First-principles data

Within r²SCAN, monoclinic Zn24Se6S17 (Pm) is found to have a crystal density of 4.50 g/cm³, an energy relative to the most stable decomposition products of 40 meV/atom and a cohesive energy Ec of 3.03 eV/atom.

Within r²SCAN, YMgScO4 (Pnma) is found to have a bulk modulus of 164 GPa.

Within r2SCAN+D4, tetragonal Ta5SeS (I4mm) is found to have a cell volume per atom of 18.0 Å³/atom.

Within r²SCAN, ZrTa2N4 (Cmcm) is found to have a magnetic moment of 0.00 μ_B/atom.

Within r²SCAN, triclinic Zr16AsO31(100) (P1) is found to have a surface energy γ of 1.04 J m⁻².

rhombohedral La6TeO12 (R-3) was studied in r²SCAN, where its magnetic moment equals 0.00 μ_B/atom.

Cu2MgAl3PS5 (P-4) (carriers: both) was studied in HSE, where its min[E_CB2(k) − E_CB1(k)] for k near the CBM (HSE06, up to 5 eV) equals 0.13 eV, its smallest eigenvalue of the HSE06 hole effective mass tensor equals 1.39 m_0, its assured hole density-of-states effective mass (HSE06) equals 4.94 m_0, its valence band complexity factor Nv*K* from HSE06 equals 4.6, its assured p-type complexity factor at the HSE06 level equals 4.5 and its minimum vertical separation between the two highest valence bands near the VBM (HSE06) equals 0.00 eV.

cubic MgNi6SnN2 (Fm-3m) was studied in r²SCAN, where its cell volume per atom equals 11.1 Å³/atom.

Within r²SCAN, trigonal Ir5Al4Si2 (P-3m1) is found to have a formation energy of -0.85 eV/atom.

monoclinic Sc2W3N6 (Cm) was studied in r²SCAN, where its formation energy equals -1.26 eV/atom.

Within r²SCAN, Ti25Mo5N29 (P4/m) is found to have a maximum on-site magnetic moment of 0.60 μ_B, a μ_0M_s of 0.00 T, a magnitude of the spin polarization at the Fermi level of 0.00 % and an energy by which FM order is favored over the best competing order of -28 meV per magnetic atom.

trigonal CaZnIn(OH)S3 (P-3m1) was studied in HSEsol, where its calculated energy band gap equals 0.10 eV.

Within r2SCAN+U, cubic Cu3WO6 (Pa-3) is found to have a cell volume per atom of 11.8 Å³/atom. Experiment gives it a volume of 11.75 Å³/atom (diffraction).

Within r²SCAN, NaCaBiMoO6 (Pna21) is found to have a formation energy of -2.24 eV/atom.

Within r²SCAN, orthorhombic UZr3C4 (Cmmm) (remark: the magnetic order is undecided) is found to have a maximum on-site magnetic moment of 0.38 μ_B, a μ_0M_s of 0.00 T, a magnitude of the spin polarization at the Fermi level of 0.00 % and an energy by which FM order is favored over the best competing order of -2 meV per magnetic atom.

Within r2SCANh, Ag16Hg7PdGe8S32 (P1) is found to have a cell volume per atom of 22.8 Å³/atom.

cubic Au3TaSe4 (P-43m) was studied in HSE06 with spin-orbit coupling, where its calculated energy band gap equals 1.28 eV.

Within r2SCAN+D4, monoclinic SbS2 (C2/m) is found to have a crystal density of 4.26 g/cm³ and an energy relative to the most stable decomposition products of 9 meV/atom.

Within GGA-PBEsol, orthorhombic YbSc4O6(130) (Cmcm) is found to have an E_vac − EF of 2.20 eV.

Within HSE, Al2SnS4 (I4) is found to have a calculated lowest direct bandgap of 2.75 eV.

NaBa4B3N6 (Im-3m) was studied in GGA-PBEsol, where its area-weighted mean surface energy from the Wulff construction equals 0.70 J m⁻², its fraction of the Wulff shape covered by the predominant {hkl} family equals 91 %, its particle flatness (Wulff model) equals 1, its elongation of the Wulff shape equals 1, its particle sphericity from the Wulff construction equals 0.96 and its formation energy ΔEf for a 5 nm crystallite equals -0.946 eV/atom.

L10 NiPd (P4/mmm) was studied in r²SCAN, where its crystal density equals 10.63 g/cm³, its energy relative to the most stable decomposition products equals 50 meV/atom, its cohesive energy Ec equals 4.34 eV/atom and its D(EF) equals 1.29 per eV per atom.

tetragonal Sc3WRu4 (P4/mmm) was studied in r²SCAN, where its calculated energy band gap equals 0.00 eV.

Within optB88-vdW, LiAgVO3(OH) (P21) is found to have a magnetic moment of 0.00 μ_B/atom.